Within G₀W₀@r2SCAN, yttrium vanadate (YVO4) in I4_1/amd (with r2SCAN cell and atomic positions) is found to have a calculated smallest direct gap of 4.97 eV. Experimentally, it has a band gap of 3.5 eV (host of activated phosphor).
Within G₀W₀@PBE, CsCuS3Zr in Cmcm (with r2SCAN cell and atomic positions) is found to have a calculated smallest direct gap of 1.77 eV. When it is measured, the band gap is 1.42 eV (diffuse reflectance).